Computed values

the tetragonal CaScTiPt₂ (100) surface [I4̄m2, No. 119] (d_slab = 8.7 Å) was studied in HISS, where its WF equals 3.3 eV.

A film, in (100) orientation, of TaNb₈ (about 10 Å thick, with hafnium in place of the outermost niobium) was studied in DFT (PBEsol), where its WF equals 3.5 eV.

the cubic Ta (311) surface [Im3̄m, No. 229] (d_slab = 4.5 Å) was studied in DFT (LDA), where its WF equals 4.1 eV. In the lab, Ta (A2, Im-3m) shows a work function of 4.1 eV.

the tetragonal Ta₂Si (100) surface [I4/mcm, No. 140] (d_slab = 9.2 Å) was studied in DFT (PBEsol), where its WF equals 3.9 eV.

Within hybrid DFT (HSE06), a film, in (111) orientation, of YbIn₃ (ca. 8 Å thick) is found to have a WF of 3.6 eV.

The (001) surface of Sr2Pd2In3 [C2/m] (13.9 Å film) was studied in rMS-RPBEl, where its WF equals 3.5 eV.

the tetragonal Ta₄MoC₄ (100) surface [I4/m, No. 87] (d_slab = 6.9 Å) was studied in DFT (PBEsol), where its WF equals 3.8 eV.

the monoclinic Sr₂Ni₂As₂N (010) surface [C2/m, No. 12] (d_slab = 4.0 Å) was studied in hybrid DFT (HSE06), where its WF equals 2.7 eV.

Within DFT (PBEsol), the monoclinic Sr₂Ga₂Ge (010) surface [C2/m, No. 12] (d_slab = 8.4 Å) is found to have a WF of 3.4 eV.

the Y₂C electride (112̄0) surface [R3̄m, No. 166] (d_slab = 8.9 Å) was studied in hybrid DFT (HSE06), where its WF equals 2.7 eV. As measured, Y2C (R-3m) has a work function of 2.9 eV (polycrystal, photoelectron spectroscopy).

The (11-20) surface of In2AlN3 [P-3m1] (4.7 Å film) was studied in DFT (r2SCAN), where its WF equals 4.6 eV.

The (100) surface of Pd7CuAs2 [I4/mmm] (7.9 Å film) was studied in DFT (PBEsol), where its WF equals 4.7 eV.